DFT results

With PET-MAD-S 1.6+D3(BJ) (machine-learned potential), we obtain for rhombohedral GaAl3As3Sb [R3m] a mean atomic volume of 24.1 A^3/atom. Calculations on orthorhombic ordered Na0.25Rb0.75H [Pmmm] with DFT-LDA yield a mean atomic volume of 21.8 A^3/atom. With MACE-MPA-0 (machine-learned potential), we obtain for InGaAlP3 [Cm] a mean atomic volume of 22.7 A^3/atom. Calculations on tetragonal ordered Sn0.5Ge0.5S [P4/mmm] with GGA-PBEsol yield a mean atomic volume of 21.4 A^3/atom. Calculations on rhombohedral Y3MnAu5 [R-3] with GGA-PBE yield a mean atomic volume of 21.4 A^3/atom. In the lab, it shows a volume of 20.97 Å³/atom (293 K, diffraction). Calculations on tetragonal PbTiO3 [P4mm] with GGA-PBEsol yield a mean atomic volume of 12.6 A^3/atom. When it is measured, the volume is 12.63 Å³/atom (diffraction). With GGA-PBEsol, we obtain for β1-Cu3Al [Fm-3m] a mean atomic volume of 12.1 A^3/atom. Calculations on MgCdSe2 [P3m1] with PET-OMat-S (machine-learned potential) yield a mean atomic volume of 28.4 A^3/atom. Calculations on hexagonal Mn6InSn [P-6m2] with GGA-PBE (remark: not the ground state) yield a mean atomic volume of 14.0 A^3/atom. With r2SCAN+D3(BJ), we obtain for trigonal Hf2TiTe6 [P-3m1] a mean atomic volume of 29.4 A^3/atom. With r²SCAN, we obtain for monoclinic AgAlMo2O8 [P2/c] a mean atomic volume of 11.4 A^3/atom. With PET-OMat-S (machine-learned potential), we obtain for CoSnO3 [R-3] (remark: not the ground state) a mean atomic volume of 11.8 A^3/atom. With optB88-vdW, we obtain for tetragonal ordered In0.6Ga0.4As [I-4m2] (-1.5% biaxial strain in the (100) plane) a mean atomic volume of 27.1 A^3/atom. Calculations on layered perovskite Rb2MnF4 (+1.5% biaxial strain in the (001) plane) with PET-OMat-S (machine-learned potential) yield a mean atomic volume of 19.0 A^3/atom. Calculations on cubic SrVO3 [Pm-3m] with SevenNet-0 (machine-learned potential) yield a mean atomic volume of 11.9 A^3/atom. Experiment gives it a volume of 11.33 Å³/atom (diffraction). With GGA-PBEsol, we obtain for orthorhombic ordered W0.5Mo0.5N [Pmm2] a mean atomic volume of 10.0 A^3/atom.